First-principles data

hybrid DFT (HSE06) predicts that RbCuInF6 (P-31c) has a highest spin moment of any atom of 0.868 Bohr magnetons. HSEsol gives TiOF (P41212) a highest spin moment of any atom of 0.745 Bohr magnetons. DFT (PBEsol) gives Nb2WCo5Ni4 (Pmm2) (remark: doubtful) a highest spin moment of any atom of 0.111 Bohr magnetons. SOGGA predicts that LuCoF5 (C2/c) has a highest spin moment of any atom of 2.688 Bohr magnetons. r2SCAN+rVV10 gives MnSnS4 (P2/m) ((100)-layered antiferromagnetic order) a highest spin moment of any atom of 3.236 Bohr magnetons and a ΔE vs. FM start of 3.35 meV per Mn atom. SOGGA gives LaCrC2 (Amm2) (spins parallel) a highest spin moment of any atom of 1.355 Bohr magnetons. r2SCAN+rVV10 gives C12H36Cl12O6S6Tc3 (P-1) a highest spin moment of any atom of 2.239 Bohr magnetons. optB86b-vdW+SOC predicts that BaCeCo2O6 (P4/mmm) (remark: doubtful) has a highest spin moment of any atom of 0.802 Bohr magnetons. TASK gives Zn2NiO3 (P-3m1) a highest spin moment of any atom of 1.687 Bohr magnetons. WC predicts that Ni2V2O7 (C2/c) (remark: not the ground state) has a highest spin moment of any atom of 1.529 Bohr magnetons. vdW-DF-C09 predicts that CsMnBr3 (P63/mmc) (remark: not the ground state) has a highest spin moment of any atom of 4.455 Bohr magnetons. As measured, it has an ordered moment of 3.3 μB (for Mn, neutron diffraction). SOGGA gives Li2MnCl4 (I-42m) a highest spin moment of any atom of 4.331 Bohr magnetons, a magnetocrystalline anisotropy energy (positive for an easy axis) of -0.002 meV/atom, a MAE density (easy axis if positive) of -0.017 MJ/m³ and an orbital part of the moment on the most strongly magnetic element of 0.003 Bohr magnetons.